Calculated properties

crystal & space group & functional & rigidity modulus [GPa] & Young's modulus [GPa] & observed \\
\hline
monoclinic SrBiO$_{3}$ & - & r2SCAN+rVV10 & 56 & 146 & - \\
Ag$_{5}$In$_{2}$Cl$_{12}$ & C2/m & r2SCAN & 6 & 18 & - \\
Ti$_{4}$CN & Imma & r2SCAN & 57 & 154 & - \\
Mn$_{7}$GaN$_{2}$ & P4/mmm & r2SCAN & 79 & 194 & - \\
Zn2Ge3O8 & P4332 & r2SCAN & 66 & 175 & - \\
CrPd$_{2}$Cu & P4/mmm & r2SCAN & 59 & 158 & - \\
epsilon-FeSi & P213 & LDA & 158 & 391 & shear modulus = 116.5 GPa (ultrasonic interferometry with synchrotron X-rays), Young's modulus = 310 GPa \\
Sr6GaN5 & P63/mcm & r2SCAN+rVV10 & 32 & 83 & - \\
AgZnInSe3 & I-42d & r2SCAN+rVV10 & 17 & 46 & - \\
Pd$_{7}$Se$_{4}$ & P2$_{1}$2$_{1}$2 & r2SCAN & 29 & 81 & - \\
Ni$_{5}$SbTe$_{2}$ & I4/mmm & r2SCAN+rVV10 & 32 & 79 & - \\
SnS2 & P21/c & r2SCAN+rVV10 & 8 & 19 & - \\
MnPtSb$_{6}$ & C2/m & r2SCAN & 38 & 91 & - \\
B2 MnNi & Pm-3m & r2SCAN & 70 & 181 & - \\
ZnInGaSe$_{4}$ & I-4 & r2SCAN+rVV10 & 24 & 60 & - \\
Hg$_{2}$In$_{2}$S & R-3m & r2SCAN & 15 & 40 & - \\
MnSnF$_{4}$ & P-1 & r2SCAN+U & 24 & 55 & - \\
MgMnF6 & R-3 & r2SCAN+U & 38 & 82 & - \\
TlIn$_{5}$S$_{6}$ & P2$_{1}$/m & r2SCAN & 19 & 49 & - \\
AgSbS$_{16}$F$_{6}$ & C2/c & r2SCAN+rVV10 & 7 & 18 & - \\
Ta$_{3}$W$_{5}$ & Im-3m & r2SCAN & 103 & 274 & - \\
Rb$_{3}$BP$_{2}$ & C2/c & r2SCAN & 8 & 22 & - \\
MoPd7 & Fm-3m & r2SCAN & 68 & 183 & - \\
Li$_{8}$CoO$_{6}$ & P6$_{3}$cm & r2SCAN+U & 52 & 128 & - \\
Cd$_{3}$Se$_{2}$S & Cc & r2SCAN & 16 & 43 & - \\
BiInTe & P3m1 & r2SCAN+rVV10 & 12 & 32 & - \\
Tb$_{3}$Co$_{2}$Ge$_{4}$ & C2/m & r2SCAN & 60 & 150 & - \\
Sr$_{2}$BeO$_{3}$ & Cmce & r2SCAN & 56 & 144 & - \\
TlY5Te5 & C2/m & r2SCAN & 30 & 74 & - \\
Ca$_{4}$Os$_{6}$O$_{19}$ & I23 & r2SCAN & 50 & 133 & - \\
spinel Y$_{2}$MgTe$_{4}$ & - & r2SCAN+rVV10 & 15 & 39 & - \\
InSe2 & P21/c & r2SCAN+rVV10 & 16 & 41 & - \\